Q: What does r²SCAN+rVV10 give for orthorhombic SnSe [Pnma]?
A: The theoretical electronic band gap is 0.89 eV.
As measured, it has a band gap of 0.8 eV (orthorhombic layered (GeS type), single crystal, 300 K, optical reflectance).

Task: estimate the HISS result for Ag2 Mg1 Se4 Si1 [I-4] (in the MgAg2SiS4 lattice).
Answer: theoretical electronic band gap 3.20 eV